Simulation summary

[HISS] Xe [Im-3m], at 1.5 GPa: calculated band gap = 7.9 eV; vs lab value: Xe (Fm-3m) at ambient pressure: optical gap 8.36 eV (n=1 exciton in VUV absorption)
[HISS] SrMnGa [P4/nmm, tetragonal]: calculated band gap = 0.0 eV
[hybrid DFT (HSE06)] BeHg4Se5 [I-4], -0.8% biaxial strain in the (100) plane: calculated band gap = 0.6 eV
[SCAN] Mg4Ta2O9 [P-3, trigonal]: calculated band gap = 0.7 eV
[DFT (r2SCAN)] ordered Mg0.5Zn0.5MoO4 [P2, monoclinic], +0.75% shear strain between [010] and [001]: calculated band gap = 2.7 eV
[DFT (PBEsol)] YCo2Si2 [I4/mmm, tetragonal]: calculated band gap = 0.0 eV
[vdW-DF2] NbMoSi [Pnma, orthorhombic], at 10 GPa: calculated band gap = 0.0 eV
[DFT-LDA] LiCd2InSe4 [I-42m, tetragonal], +1.5% biaxial strain in the (001) plane: calculated band gap = 0.9 eV
[r2SCAN+rVV10] VMoNi8 [P4/m, tetragonal]: calculated band gap = 0.0 eV
[SCAN] NbWPd8 [P4/m]: calculated band gap = 0.0 eV
[rVV10] TiMo2S3Se3 [Cm, monoclinic] (remark: doubtful: the gap is so narrow that the bands may be crossed or inverted): calculated band gap = 0.1 eV
[HISS] CaMgZnSi2 [I-4m2, tetragonal], on the lattice of CaAgZnSi2: calculated band gap = 0.0 eV